[r2SCAN+D4] Sb2S (P-3m1): shear modulus = 20 GPa, Young's modulus = 50 GPa
[DFT-r2SCAN] Sr3LaV3O10 (P4/mmm): shear modulus = 91 GPa, Young's modulus = 231 GPa
[r2SCAN+rVV10] Rb2HgGeTe4 (I-42m): shear modulus = 11 GPa, Young's modulus = 28 GPa
[DFT-r2SCAN] Hf3Fe8Sn (R3m): shear modulus = 87 GPa, Young's modulus = 221 GPa
[DFT-r2SCAN] ZnAlSbS (R3m): shear modulus = 31 GPa, Young's modulus = 80 GPa
[r2SCAN+rVV10] AuInSe2 (I-42m): shear modulus = 9 GPa, Young's modulus = 24 GPa
[r2SCAN+rVV10] NaHgI3 (C2/c): shear modulus = 5 GPa, Young's modulus = 13 GPa
[DFT-r2SCAN] Hf5CoSb2 (I4/mcm): shear modulus = 57 GPa, Young's modulus = 148 GPa
[r2SCAN+rVV10] SeOF2 (Pca21): shear modulus = 7 GPa, Young's modulus = 19 GPa
[DFT-r2SCAN] Bi4As2Se3 (P-3m1): shear modulus = 16 GPa, Young's modulus = 42 GPa
[DFT-r2SCAN] Ni3ZnN (Pm-3m): shear modulus = 77 GPa, Young's modulus = 206 GPa
[DFT-r2SCAN] La2SnAs (R-3m): shear modulus = 25 GPa, Young's modulus = 65 GPa
[DFT-r2SCAN] Hf6Rh7Al16 (Fm-3m): shear modulus = 77 GPa, Young's modulus = 198 GPa
[r2SCAN+rVV10] CrSb7As24Te48 (Cm): shear modulus = 14 GPa, Young's modulus = 35 GPa
[DFT-r2SCAN] Pd2Te (Pnma): shear modulus = 17 GPa, Young's modulus = 49 GPa
[DFT-r2SCAN] ErFeIr (Imma): shear modulus = 67 GPa, Young's modulus = 177 GPa
[DFT-r2SCAN] GdIn (P4/mmm): shear modulus = 23 GPa, Young's modulus = 60 GPa
[DFT-r2SCAN] V3Al2C (P4132): shear modulus = 131 GPa, Young's modulus = 323 GPa
[DFT-r2SCAN] Ti5SiSb2 (I4/mcm): shear modulus = 73 GPa, Young's modulus = 184 GPa
[DFT-r2SCAN] Ba3TlN (C2/m): shear modulus = 6 GPa, Young's modulus = 17 GPa
[DFT-r2SCAN] Gd3InO6 (R-3): shear modulus = 55 GPa, Young's modulus = 147 GPa
[DFT-r2SCAN] Zr9C2N4 (P-3c1): shear modulus = 100 GPa, Young's modulus = 257 GPa
[DFT-r2SCAN] Sc5BSe4 (I4/m): shear modulus = 58 GPa, Young's modulus = 141 GPa
[DFT-r2SCAN] LaB2O4Cl (P-1): shear modulus = 37 GPa, Young's modulus = 95 GPa
[DFT-r2SCAN] ilmenite-type NiTiO3: shear modulus = 92 GPa, Young's modulus = 239 GPa
[DFT-r2SCAN] PbBi8Ge5O24 (I-4): shear modulus = 38 GPa, Young's modulus = 90 GPa
[DFT-r2SCAN] Rh3Al5 (Cmmm): shear modulus = 75 GPa, Young's modulus = 197 GPa
[r2SCAN+rVV10] α-BaZr(PO4)2: shear modulus = 37 GPa, Young's modulus = 93 GPa
[DFT-r2SCAN] WRh2 (Pnma): shear modulus = 150 GPa, Young's modulus = 387 GPa
[r2SCAN+rVV10] MnIn3Al8Sb12 (P1): shear modulus = 21 GPa, Young's modulus = 56 GPa
[r2SCAN+rVV10] ZrSn2S4 (Pbam): shear modulus = 16 GPa, Young's modulus = 38 GPa
[DFT-r2SCAN] L12 ScAl3: shear modulus = 80 GPa, Young's modulus = 186 GPa [expt.: shear modulus 68.4 GPa (polycrystal, ultrasonic pulse echo), Young's modulus 166 GPa (295 K)]